Formula & Symmetry & Case & Functional & Remark & Magnetization M [μB/atom] & measured \\
\hline
Fe$_{3}$Ni$_{5}$B$_{4}$ & Pm, monoclinic & - & LDA & - & 0.48 & - \\
tetragonal FeTe & P4/nmm, tetragonal & 2D sheet, thickness of 3 layers & LDA & - & 1.05 & - \\
TiAu & - & slab cut parallel to the (110) plane, thickness ≈ 7 Å & PBEsol & - & 0.42 & - \\
Cu$_{2}$MnSn & Ama2, orthorhombic & (100) surface, film thickness 8.5 Å & PBE & not the ground state & 0.88 & - \\
Co2PdNi4 & C2/m & - & PBE & - & 0.90 & - \\
FeSb$_{2}$ & Pnnm, orthorhombic & (001) surface, film thickness 6.6 Å & PBE & - & 0.47 & - \\
Fe & - & slab cut parallel to the (001) plane, ca. 8 Å thick, outermost iron exchanged for cobalt & PBE & doubtful: the cells may be in different spin or electronic states, so their differences needn't come from the stated change & 2.24 & - \\
Fe$_{3}$CoPtNi & P3m1, trigonal & (11$\bar{2}$0) surface, film thickness 7.9 Å & revPBE & - & 1.81 & - \\
Ru$_{2}$FeSi & Fm$\bar{3}$m, cubic & (110) surface, film thickness 8.3 Å & r2SCAN & - & 1.01 & - \\
full-Heusler Ni$_{2}$MnSn & - & - & PBE & - & 1.04 & saturation moment per atom 1.012 μB (saturation magnetisation) \\
FeCo2Ni3 & C2/m & (100) surface, 8.0 Å film & LDA & - & 1.32 & - \\
CoCu & C2/m, monoclinic & (100) surface, film thickness 4.1 Å & PBE & - & 0.85 & - \\
BaFeO3 & Pm-3m & - & r2SCAN & - & 0.80 & saturation moment per atom 0.7 μB (cubic perovskite, powder, in a saturating field, magnetisation) \\
L10 FePt & P4/mmm & (110) surface, 9.5 Å film & PBEsol & - & 1.66 & - \\
MoCo$_{2}$B$_{4}$ & - & slab cut parallel to the (001) plane, ca. 12 Å thick, outermost cobalt exchanged for iron & PBEsol & - & 0.21 & - \\
ordered TiCl$_{1.5}$IBr$_{0.5}$ & Pm, monoclinic & - & PBE+D3(BJ) & - & 0.01 & - \\
L11 PtCo & - & - & PBE & - & 1.09 & PtCo (L1_0, P4/mmm): saturation moment per atom 0.95 μB (sample only partially ordered, neutron diffraction) \\
NiS & - & slab cut parallel to the (001) plane, ca. 14 Å thick, outermost sulfur exchanged for oxygen & r2SCAN & - & 0.51 & - \\
CoRhAl$_{2}$ & P4/mmm, tetragonal & - & r²SCAN+rVV10 & - & 0.09 & - \\
CoAuCuIn & F$\bar{4}$3m, cubic & (110) surface, film thickness 4.3 Å & LDA & doubtful & 0.27 & - \\
FeAl & Pm-3m & (110) surface, 8.3 Å film & LDA & - & 0.60 & - \\
rutile-type VF$_{2}$ & - & - & LDA+U & - & 1.00 & - \\
VCrP$_{2}$Se$_{8}$ & C2, monoclinic & 2D sheet, thickness of 2 layers & HSE06 & - & 0.42 & - \\
HfTiSi2 & - & (010) film, about 10 Å thick (on the ordered crystal's own axes), with Ta for the outermost Hf & LDA & - & 0.00 & - \\